First-principles data

| Formula | Space group | System | Functional | Volume [Å³ per atom] | experimental value |
|---|---|---|---|---|---|
| cubic ruthenium diselenide | - | - | MACE-MPA-0 (machine-learned potential) | 18.2 | volume 17.41 Å³/atom (diffraction) |
| rhombohedral Ge<sub>2</sub>BiSbTe<sub>5</sub> | R3m, No. 160 | at a pressure of 3 GPa | LDA | 27.9 | - |